DFT results

compound  space group  case  method  remark  vacuum work function [eV]  observed
2H-VTe2  -  nanosheet, 1 layer  DFT-LDA  -  5.31  VTe2 (P-3m1): work function = 4.7 eV (film, 1 layer, (001) face, 300 K, synchrotron photoemission)
orthorhombic ordered Zr0.5Ti0.5Si  Pmn2_1, no. 31  (100) face, 5.6 Å film  optB88-vdW  -  4.12  -
monoclinic ordered W0.8Mo0.2  C2/m, no. 12  (100) face, 12.9 Å film  r2SCAN+rVV10  -  4.48  -
hexagonal ZrN  P6_3/mmc, no. 194  (10-10) face, 11.0 Å film  GGA-PBEsol  -  4.04  ZrN (Fm-3m): work function = 3.9 eV
monoclinic LiMg2Sn  Cm, no. 8  (010) face, 6.7 Å film  GGA-PBEsol  -  3.81  -
tetragonal Ir4Pt  I4/m, no. 87  (110) face, 8.6 Å film  DFT-LDA  -  5.52  -
W2MoGeSi5  Cm  (010) surface, 9.1 Å film  GGA-PBEsol  -  4.43  -
tetragonal CoNiAl2  P4/mmm, no. 123  (110) face, 4.1 Å film  DFT-LDA  -  4.85  -
Ru2Ir  -  slab cut parallel to the (0001) plane, about 13 Å thick ({111} on the underlying cubic axes), with Fe for the outermost Ru  PW91  -  4.63  -
body-centered tetragonal In  -  (110) face, 21.9 Å film  GGA-PBE  -  3.98  In (I4/mmm): work function = 4.09 eV (polycrystal, photoelectric effect)
NiO  Fm-3m  (110) surface, 4.3 Å film  DFT-LDA  doubtful  5.02  NiO (NaCl type, Fm-3m): work function = 5.55 eV
tetragonal LaPdGa3  I-4m2, no. 119  (100) face, 6.3 Å film  DFT-LDA  -  3.89  -
fcc Ru  -  (111) face, 17.6 Å film  r2SCAN meta-GGA  -  4.97  Ru (P63/mmc): work function = 4.6 eV (polycrystal)
monoclinic PtCu2Al2  C2/m, no. 12  (001) face, 4.5 Å film  GGA-PBEsol  -  4.13  -
D022-TiGa3  -  (100) face, 5.6 Å film  DFT-LDA  -  4.50  -
TaW  C2/m  (100) surface, 6.4 Å film  PW91  -  4.07  -
rhombohedral CoAg  R-3m, no. 166  (10-10) face, 6.3 Å film  GGA-PBE  -  4.52  -
orthorhombic NiSi  Pnma, no. 62  (100) face, 13.0 Å film  r2SCAN meta-GGA  -  4.95  NiSi (Pnma): work function = 4.82 eV
1T-TiSe2  P-3m1  sheet, 4 layers  r2SCAN meta-GGA  -  5.50  -
Zr2CS MAX phase  -  (11-20) face, 5.1 Å film  revPBE  -  3.01  -
Cr2TiS4  C2/m  (001) surface, 10.6 Å film  GGA-PBEsol  -  4.78  -
SbTaSe4  -  nanosheet  RPBE  -  5.23  -
ordered Sn0.5Ge0.5  -  slab cut parallel to the (100) plane, about 11 Å thick, with Ta for the outermost Sn  GGA-PBEsol  -  4.19  -
monoclinic ordered Ta0.5Nb0.5P  Pc, no. 7  (010) face, 4.7 Å film  HSE06 hybrid DFT  -  4.64  -
monoclinic AuAl  P2_1/m, no. 11  (010) face, 8.7 Å film  GGA-PBE  -  4.20  -
WC-type MoP  -  (11-20) face, 6.5 Å film  DFT-LDA  -  4.97  -
monoclinic RuNiSi2  P2_1, no. 4  (001) face, 4.6 Å film  GGA-PBE  -  4.49  -
monoclinic TiVTe4  P2/m, no. 10  nanosheet, 2 layers  PBE+D3(BJ)  -  4.78  -
orthorhombic MoVS4  Pmmn, no. 59  nanosheet, 1 layer  DFT-LDA  -  6.17  -
L10 MnGa  P4/mmm, no. 123  (110) face, 13.4 Å film  GGA-PBE  -  4.55  -
tetragonal ordered Si1.5Ge0.5C  I-4m2, no. 119  (100) face, 4.9 Å film  revPBE+D3(BJ)  -  4.79  -
trigonal In3AsSb2  P-3m1, no. 164  (10-10) face, 10.6 Å film  r2SCAN meta-GGA  -  4.37  -